First-principles data

| crystal | space group | case | expt. | theory | remark | result |
|---|---|---|---|---|---|---|
| TiAg₃ | P4/nmm, tetragonal | - | - | PET-MAD-S 1.6 (machine-learned potential) | without LO-TO splitting | highest-frequency Γ mode without LO–TO splitting 316 cm-1 |
| VRh2 | I4/mmm | - | - | r²SCAN | - | E_form -0.33 eV per atom |
| Cu₄ZnCdSn₂S₈ | C2, monoclinic | under biaxial strain of -1% in the (001) plane | - | HSEsol | - | calculated E_g^dir 1.296 eV |
| Pd2Al3 | P63/mmc | - | - | rMS-RPBEl | - | V/N 17.1 Å³/atom |
| Y₂Al₃BN₆ | R3, rhombohedral | - | - | PET-OMat-S (machine-learned potential) | without LO-TO splitting | highest-frequency Γ mode without LO–TO splitting 1049 cm-1 |
| HfTa₂Te₆ | C2/m, monoclinic | - | - | rev-vdW-DF2 | - | average DOS within approximately ±0.2 eV of the Fermi level 0.580 states/eV per atom |
| Ba₂NiWO₆ | Fm3̄m, cubic | - | volume 13.11 Å³/atom (diffraction) | PBEsol+U | - | V/N 13.0 Å³/atom |
| RuIrCu₂Al₂ | Fmm2, orthorhombic | - | - | PBEsol | - | V/N 13.4 Å³/atom |